[r²SCAN+rVV10] Na2CoS2 in Ibam: net moment = 0.00 μB/atom
[rev-vdW-DF2] dicopper telluride in R-3m: volume = 19.0 Å³/atom
[r2SCAN meta-GGA] chlorine(V) fluoride in Pnma: computed least direct gap = 4.15 eV
[GGA-PBE] LaCo2As2 in P4/nmm: computed band gap = 0.00 eV
[r²SCAN+U] U2O4Br3Cl in C2/m: computed least direct gap = 1.96 eV
[r2SCAN meta-GGA] spinel cadmium aluminum selenide: density = 4.99 g/cm³, energy above competing phases = 58 meV/atom, cohesive energy = 3.54 eV/atom; vs experimental value: density = 5.13 g/cm³ (spinel, calculated from X-ray cell; phase made at 4.5 GPa and 400 C)
[GGA-PBE] Cr3OsH2 in P-6m2: volume = 8.9 Å³/atom
[r2SCAN meta-GGA] LiGdIn in P63/mmc: bulk modulus = 45 GPa
[r²SCAN+rVV10] sodium tetrachlorogallate in P212121: computed band gap = 5.01 eV
[r2SCAN meta-GGA] Y3Au7In2 in P-3m1: bulk modulus = 104 GPa
[r²SCAN+U] Cs4InCrCl8 in Cmmm: largest atomic moment = 2.97 μB, magnetisation = 0.00 T, lead of parallel spins over the best other order = -26.8 meV per magnetic atom
[HSE06 hybrid DFT] CsTlHfO3 in P4/nmm: computed least direct gap = 3.71 eV, density = 7.52 g/cm³
[GGA-PBE] Ta6CoGe2 in P-62m: net moment = 0.00 μB/atom
[r2SCAN meta-GGA] URhPtGaSi in P4/nmm: largest atomic moment = 2.53 μB, magnetisation = 0.00 T, size of the spin polarisation at Fermi level = 0.0 %, lead of parallel spins over the best other order = -20 meV per magnetic atom
[GGA-PBE] HfCo4Ge2 in P42/mnm, no spin: bulk modulus = 191 GPa
[r²SCAN+D4] antimony telluride iodide in C2/m: volume = 36.3 Å³/atom; vs experimental value: volume = 34.63 Å³/atom (diffraction)
[r²SCANh] lead(II) perrhenate in P-3m1: energy of formation = -1.67 eV/atom
[HSE06 hybrid DFT] cubic thorium(IV) oxide: computed band gap = 6.12 eV; vs experimental value: band gap = 5.4 eV (fluorite (cubic), single crystal, spectroscopic ellipsometry)
[G0W0 with the Wannier-Mott model (from r²SCAN)] Sr7NbSi2N9 in P21/m (remark: with the binding by the Wannier-Mott model): computed optical gap by G0W0 and the Bethe-Salpeter equation = 2.86 eV
[r2SCAN meta-GGA] KLaPd2O4 in P4/mmm: energy of formation = -1.77 eV/atom
[r2SCAN meta-GGA] UCoIrAlSi in P4/nmm: energy of formation = -0.71 eV/atom
[r²SCAN+rVV10] CsBaBi in P-62m: shear modulus = 9 GPa, Young's modulus = 23 GPa
[r2SCAN meta-GGA] Cs2CaH4 in I4/mmm: density = 3.13 g/cm³, energy above competing phases = -5 meV/atom
[optB86b-vdW] Pb2BrF3 in Pmn21: volume = 19.7 Å³/atom
[r²SCAN+rVV10] NdAgSe2 in R-3m: energy of formation = -1.37 eV/atom
[r²SCAN, at 300 K with vibrations] TaNiB2 in Pnma: volume at 300 K with vibrations by r2SCAN = 9.56 Å³ per atom; vs experimental value: volume = 9.58 Å³/atom (diffraction)
[r2SCAN meta-GGA] BiAuF6 in C2/c: density = 7.17 g/cm³, energy above competing phases = 45 meV/atom, cohesive energy = 3.23 eV/atom
[r²SCAN+U] K2NaMnBr6 in P21/c: largest atomic moment = 4.06 μB, magnetisation = 0.15 T, lead of parallel spins over the best other order = 2 meV per magnetic atom
[r²SCAN+D4] niobium(V) iodide in P-1: density = 5.05 g/cm³, energy above competing phases = -52 meV/atom; vs experimental value: NbI5 (phase not stated): density = 5.32 g/cm³
[r2SCAN meta-GGA] UNi3B2 in P6/mmm: density = 10.88 g/cm³, cohesive energy = 5.60 eV/atom, states at Fermi level = 0.97 per eV per atom
[r²SCANh] disilver sulfide in Cmcm: computed least direct gap = 2.19 eV, density = 6.66 g/cm³; vs experimental value: Ag2S (P21/c): band gap = 1.0 eV (300 K); Ag2S (argentite (acanthite)): density = 7.1 g/cm³
[r2SCAN meta-GGA] zinc-blende ZnS in F-43m: energy of formation = -0.98 eV/atom; vs experimental value: formation enthalpy = -203 kJ/mol (β)